Formula, Space group, Case, Method, Calculated band gap [eV], measured
zinc-blende AlP(110), "F-43m, cubic", 9.6 Å slab, TPSS, 1.1, "bulk AlP (zincblende, F-43m): band gap 2.45 eV (298 K, indirect)"
Si(110), -, H-capped slab of thickness 9.7 Å, GGA-PBE, 1.1, "bulk Si (diamond structure, Fd-3m): band gap 1.1 eV (0 K)"
ilmenite-type LiNbO3, R-3, "(0001) surface, 18.5 Å film", GGA-PBEsol, 3.9, "bulk LiNbO3 (trigonal, R3c): band gap 4.0 eV"
BiSbSe2Te, "C2/m, monoclinic", "2D sheet, 2 ML", vdW-DF-cx, 0.6, "bulk BiSbSe2Te (tetradymite solid solution, R-3m): band gap 0.3 eV (77 K, scanning tunneling spectroscopy)"
NiS, -, "(001) surface slab, ~14 Å thick, outermost S replaced by Te", GGA-PBE, 0.0, -
Li2GaAlO4(010), "C2/m, monoclinic", 5.8 Å slab, HSE06@PBE, 4.8, -
SnGeTe2, Cm, "(010) surface, 6.4 Å film", r²SCAN, 0.7, -
CaPbZrTiO6, "Pm, monoclinic", -, HSE, 4.4, -